Ag2 F4 O2 Ru1 in C2/m, no. 12 / HSE06 hybrid DFT / calculated minimum direct band gap 2.034 eV / median photon energy of the optical transitions 3.305 eV
rock-salt YN in Fm-3m, +1.5% uniaxial strain along [001], other dimensions held / GW (G0W0@HSE06) / calculated minimum direct band gap 1.644 eV [expt.: unstrained YN (Fm-3m): smallest direct gap = 1.45 eV (powder, optical absorption edge)]
La2O3 (lanthanum sesquioxide) in P-3m1, no. 164, same cell size and shape as Pu2O3 / HSE06 hybrid DFT (remark: doubtful: it relaxed to a cell whose proportions differ from the given one's by over 8%) / calculated minimum direct band gap 5.341 eV [expt.: La2O3 (C-form, Ia-3): optical gap = 5.6 eV (film, onset of strong absorption, UV absorption edge)]
Ag2 Al1 F5 in Immm, no. 71 / HSE06 hybrid DFT / calculated minimum direct band gap 3.537 eV